Simulation summary

BiLa$_{4}$Si$_{2}$ [No. 139] by r2SCAN meta-GGA -> max. atomic moment 0.06 μ_B, saturation magnetisation μ_0M_s 0.04 T, absolute value of the spin polarization at E$_{F}$ 27 %
As$_{3}$BiMn$_{2}$Sr$_{2}$ [No. 8] by r2SCAN meta-GGA -> max. atomic moment 3.98 μ_B, saturation magnetisation μ_0M_s 0.00 T, absolute value of the spin polarization at E$_{F}$ 1 %, energy by which FM order is favored over the best competing order -413 meV per magnetic atom
Ce$_{2}$In$_{8}$Ir [No. 123] by DFT (PBE) -> max. atomic moment 0.75 μ_B, saturation magnetisation μ_0M_s 0.00 T, absolute value of the spin polarization at E$_{F}$ 0.0 %, energy by which FM order is favored over the best competing order -3 meV per magnetic atom
Cs$_{4}$CuO$_{4}$ [No. 137] by r2SCAN meta-GGA -> max. atomic moment 0.99 μ_B, saturation magnetisation μ_0M_s 0.16 T, energy by which FM order is favored over the best competing order 1 meV per magnetic atom
BFe$_{2}$Mn$_{2}$Rh$_{4}$ [No. 123] by r2SCAN meta-GGA -> max. atomic moment 3.77 μ_B, saturation magnetisation μ_0M_s 1.59 T, absolute value of the spin polarization at E$_{F}$ 7 %, energy by which FM order is favored over the best competing order 29 meV per magnetic atom
CoMnRuSc [No. 216] by r2SCAN meta-GGA -> max. atomic moment 3.62 μ_B, saturation magnetisation μ_0M_s 0.00 T, absolute value of the spin polarization at E$_{F}$ 0.0 %, energy by which FM order is favored over the best competing order -127.2 meV per magnetic atom
Fe$_{4}$GaLiO$_{8}$ [No. 160] by r2SCAN meta-GGA -> max. atomic moment 3.86 μ_B, saturation magnetisation μ_0M_s 0.82 T, energy by which FM order is favored over the best competing order -250 meV per magnetic atom [measured: Li0.5Fe2Ga0.5O4 (alloy): saturation moment per atom 0.471 μB (78 K, quenched from 1200 °C)]
AgAs$_{2}$BaMn [No. 119] by r2SCAN meta-GGA -> max. atomic moment 4.04 μ_B, saturation magnetisation μ_0M_s 0.39 T, absolute value of the spin polarization at E$_{F}$ 99 %, energy by which FM order is favored over the best competing order 74.7 meV per magnetic atom
Au$_{6}$Co$_{8}$Sn$_{13}$Zr$_{13}$ [No. 146] by r2SCAN meta-GGA (remark: the magnetic order is undecided) -> max. atomic moment 1.85 μ_B, saturation magnetisation μ_0M_s 0.00 T, energy by which FM order is favored over the best competing order -1 meV per magnetic atom
Br$_{6}$NbRb$_{2}$V [No. 164] by r²SCAN+rVV10 -> max. atomic moment 2.39 μ_B, saturation magnetisation μ_0M_s 0.00 T, energy by which FM order is favored over the best competing order -248 meV per magnetic atom
CeBe2C2 [Fddd] by DFT (PBE) -> max. atomic moment 0.12 μ_B, saturation magnetisation μ_0M_s 0.03 T, absolute value of the spin polarization at E$_{F}$ 54 %, energy by which FM order is favored over the best competing order 1 meV per magnetic atom
CuF$_{6}$Li$_{2}$Tl [No. 148] by r2SCAN meta-GGA -> max. atomic moment 1.19 μ_B, saturation magnetisation μ_0M_s 0.00 T, energy by which FM order is favored over the best competing order -5.3 meV per magnetic atom
CoF$_{5}$Sr [No. 15] by PBE+U -> max. atomic moment 3.01 μ_B, saturation magnetisation μ_0M_s 0.00 T, energy by which FM order is favored over the best competing order -41 meV per magnetic atom
FeRhO3 [R-3] by r²SCAN+rVV10 -> max. atomic moment 3.74 μ_B, saturation magnetisation μ_0M_s 0.00 T, energy by which FM order is favored over the best competing order -42 meV per magnetic atom
N$_{2}$NiTi [No. 166] by r²SCAN+rVV10 -> max. atomic moment 1.45 μ_B, saturation magnetisation μ_0M_s 0.00 T, energy by which FM order is favored over the best competing order -39 meV per magnetic atom
B$_{2}$Ni$_{7}$Zr$_{3}$ [No. 166] by r2SCAN meta-GGA -> max. atomic moment 0.32 μ_B, saturation magnetisation μ_0M_s 0.17 T, absolute value of the spin polarization at E$_{F}$ 7 %, energy by which FM order is favored over the best competing order 6 meV per magnetic atom
FeP$_{2}$Sr$_{2}$ [No. 72] by r2SCAN meta-GGA -> max. atomic moment 3.11 μ_B, saturation magnetisation μ_0M_s 0.00 T, energy by which FM order is favored over the best competing order -11.7 meV per magnetic atom
L12 MnPd3 [Pm-3m] by DFT (PBE) -> max. atomic moment 3.97 μ_B, saturation magnetisation μ_0M_s 0.90 T, absolute value of the spin polarization at E$_{F}$ 21 %, energy by which FM order is favored over the best competing order 24 meV per magnetic atom [measured: MnPd3 (tetragonal, I4/mmm): ordered moment 4.1 μB (for Mn, 77 K)]
Cd2Mn3O8 [C2/m] by r2SCAN meta-GGA -> max. atomic moment 2.54 μ_B, saturation magnetisation μ_0M_s 0.00 T, energy by which FM order is favored over the best competing order -2 meV per magnetic atom
CuEuNi$_{4}$ [No. 191] by r2SCAN meta-GGA -> max. atomic moment 6.66 μ_B, saturation magnetisation μ_0M_s 0.71 T, absolute value of the spin polarization at E$_{F}$ 74 %
CrMnPt$_{2}$ [No. 139] by DFT (PBE) -> max. atomic moment 3.51 μ_B, saturation magnetisation μ_0M_s 0.00 T, absolute value of the spin polarization at E$_{F}$ 0.0 %
CdCe$_{2}$Sb$_{4}$ [No. 115] by r2SCAN meta-GGA -> max. atomic moment 0.94 μ_B, saturation magnetisation μ_0M_s 0.00 T, absolute value of the spin polarization at E$_{F}$ 0.0 %, energy by which FM order is favored over the best competing order -7 meV per magnetic atom
MgMnTe$_{2}$ [No. 44] by r²SCAN+rVV10 -> max. atomic moment 4.43 μ_B, saturation magnetisation μ_0M_s 0.00 T, energy by which FM order is favored over the best competing order -75 meV per magnetic atom
Ni2In-type CoGeMn by r2SCAN meta-GGA -> max. atomic moment 3.59 μ_B, absolute value of the spin polarization at E$_{F}$ 0.0 %, energy by which FM order is favored over the best competing order 17.6 meV per magnetic atom [measured: ordered moment 2.4 μB (hexagonal Ni2In-type, for Mn, NMR)]
Rb4CuO4 [C2/m] by r2SCAN meta-GGA -> max. atomic moment 0.23 μ_B, saturation magnetisation μ_0M_s 0.06 T, energy by which FM order is favored over the best competing order 0.0 meV per magnetic atom
FeMoO(PO4) [Imma] by r²SCAN+U -> max. atomic moment 3.45 μ_B, saturation magnetisation μ_0M_s 0.00 T, energy by which FM order is favored over the best competing order -122 meV per magnetic atom
As$_{3}$I$_{8}$Y$_{8}$ [No. 10] by r²SCAN+rVV10 (remark: the magnetic order is undecided) -> max. atomic moment 0.25 μ_B, saturation magnetisation μ_0M_s 0.00 T, absolute value of the spin polarization at E$_{F}$ 0.0 %, energy by which FM order is favored over the best competing order -0.6 meV per magnetic atom
Br$_{4}$Fe$_{2}$O [No. 12] by PBE+U -> max. atomic moment 3.35 μ_B, saturation magnetisation μ_0M_s 0.00 T, energy by which FM order is favored over the best competing order -240 meV per magnetic atom
HfMnIr2 [Fm-3m] by r2SCAN meta-GGA -> max. atomic moment 4.09 μ_B, saturation magnetisation μ_0M_s 0.92 T, absolute value of the spin polarization at E$_{F}$ 78 %, energy by which FM order is favored over the best competing order 75 meV per magnetic atom
AsCr$_{2}$O$_{8}$Ti [No. 44] by r2SCAN meta-GGA -> max. atomic moment 2.13 μ_B, saturation magnetisation μ_0M_s 0.00 T, energy by which FM order is favored over the best competing order -5 meV per magnetic atom
Mn$_{5}$Na$_{6}$Te$_{8}$ [No. 5] by r2SCAN meta-GGA (remark: the magnetic order is undecided) -> max. atomic moment 4.34 μ_B, saturation magnetisation μ_0M_s 0.10 T, energy by which FM order is favored over the best competing order -211.5 meV per magnetic atom
Mg2PdF6 [P-31m] by r²SCAN+rVV10 -> max. atomic moment 1.41 μ_B, saturation magnetisation μ_0M_s 0.00 T, energy by which FM order is favored over the best competing order -1 meV per magnetic atom